How well do first-principles methods describe NaLaMgWO6 (C2/m)?

Volume
- measured: 12.05 Å³/atom (diffraction)
- calculated, r²SCAN: 12.01 Å³/atom
- calculated, HSE06: 11.99 Å³/atom